- NbCoIrSi₂ (I4̄m2): DFT-HSE06 volume per atom 13.7 Å3/atom
- CaFeMnGe₂ (I4̄m2): DFT-r2SCAN calculated VBM–CBM gap 0.00 eV
- ScAlB₄ (P6/mmm), (2+2) SL: DFT (LDA) density of electronic states g(E) within roughly 0.4 eV on either side of the Fermi level 0.195 states/eV per atom
- GdCuOSe (P4/nmm): DFT-PBEsol (remark: without LO-TO splitting) top zone-centre optical mode 496 1/cm
- HgSiF₆ (R3̄): PBEsol+D3 elastic stiffness constant C13 43.85 GPa, elastic stiffness constant C33 96.77 GPa, elastic stiffness constant C44 30.82 GPa, isotropic Poisson ratio (VRH) 0.336, longitudinal acoustic velocity (polycrystalline average) 3.868 km s⁻¹, transverse elastic wave velocity in the polycrystal 1.922 km s⁻¹
- CdHg4Se3Te2 (Imm2), +0.8% biaxial strain in the (001) plane: Stillinger-Weber (force field) (remark: without LO-TO splitting) top zone-centre optical mode 230 1/cm
- ordered CoPSe₀.₂₅S₀.₇₅ (R3): DFT-r2SCAN unit-cell parameter a 7.724 Å, cell length c 9.412 Å, theoretical density 5.479 g/cm³, mean nearest-neighbor separation 2.199 Å, shortest Co nearest-neighbour distance 2.216 Å, first-shell Co bond distance (max.) 2.329 Å
- Y₃AuAl₃Ge₂ (P6̄2m): DFT-r2SCAN room-temperature resistivity 79.5 μΩ·cm
- ordered NbAs₀.₄P₀.₆ (P6̄m2): N12 volume per atom 15.7 Å3/atom
- Zr₂AuC (P6₃/mmc): DFT-r2SCAN density of electronic states g(E) within roughly 0.2 eV on either side of the Fermi level 0.822 states/eV per atom
- defect chalcopyrite CdAl2S4 (I-4): HSE06@PBE calculated VBM–CBM gap 3.99 eV; vs measured: band gap 4.2 eV (tetragonal, approximate)
- Rb₂PtSe₂ (Immm), under biaxial strain of +3.6% in the (100) plane, other dimensions fixed: B3LYP calculated smallest direct gap 2.825 eV, strain energy 12.68 meV per atom, mean biaxial stress (tension positive) 1.647 GPa
- Sc2B (R-3m), on the lattice of Y2B: DFT-PBEsol lowest Γ-point phonon frequency excluding acoustic modes (imaginary reported as negative) 190.5 1/cm
- Sc2MoGa3 (R-3m): optB86b-vdW calculated VBM–CBM gap 0.00 eV
- VCrNi₈ (P4/m), +2.4% biaxial strain parallel to (001): optB86b-vdW density of electronic states g(E) within roughly 0.2 eV on either side of the Fermi level 1.327 states/eV per atom, strain energy 8.863 meV per atom, mean biaxial stress (tension positive) 5.158 GPa
- LaNiGe₂Sn (I4mm): DFT-HSE06 enthalpy of formation -0.59 eV atom⁻¹
- L12 Ni3Fe (Pm-3m): LAK density of electronic states g(E) within roughly 0.2 eV on either side of the Fermi level 0.525 states/eV per atom, Fermi velocity averaged over the Fermi surface 3.890 10⁵ m/s, spin polarisation near the Fermi level -55.93 %, highest spin magnetic moment among all atomic sites 3.306 Bohr magnetons; vs measured: ordered moment 3.1 μB (single crystal, for Fe, 300 K, atomically ordered, neutron scattering)
- CaNi₂Si (P6₃/mmc): SCAN volume per atom 16.6 Å3/atom; vs measured: volume 17.16 Å³/atom (diffraction)
- ordered Zn₀.₅Cd₀.₅At₂ (I4̄), (1+1) SL: DFT-PBEsol bulk modulus B 10 GPa
- SiO₂ (Cc): DFT-r2SCAN volume per atom 15.1 Å3/atom; vs measured: volume 14.74 Å³/atom (diffraction)
- Ti₂TaRh (P4/mmm): DFT-PBEsol (remark: without LO-TO splitting) top zone-centre optical mode 279 1/cm
- tetradymite (Bi₂Te₂S), ε_[112̄0] = -1%, uniaxial: r²SCAN+rVV10 cell length c 30.57 Å, theoretical density 7.383 g/cm³, mean nearest-neighbor separation 3.011 Å, shortest Te nearest-neighbour distance 3.027 Å, first-shell Te bond distance (max.) 3.031 Å, mean transverse strain ε_trans 0.327 %; vs measured: unstrained Bi2Te2S (tetradymite, R-3m): a = 4.238, c = 29.589 Å, density 7.237 g/cm³ (natural mineral)
- Au₂SbTe (P6̄m2), keeping the Cu₂SbTe lattice: DFT-r2SCAN (remark: doubtful) Fermi velocity averaged over the Fermi surface 11.04 10⁵ m/s
- HfAgSn (P6₃mc): r²SCAN+SOC enthalpy of formation -0.14 eV atom⁻¹